DFT results

When unstrained CSi (24-layer polytype, R3m) is measured, the volume is 10.37 Å³/atom (diffraction). Vashishta (force field) predicts that 24R-CSi (R3m) (-0.75% uniaxial strain along [11-20]) has a volume of 10 Å³ per atom.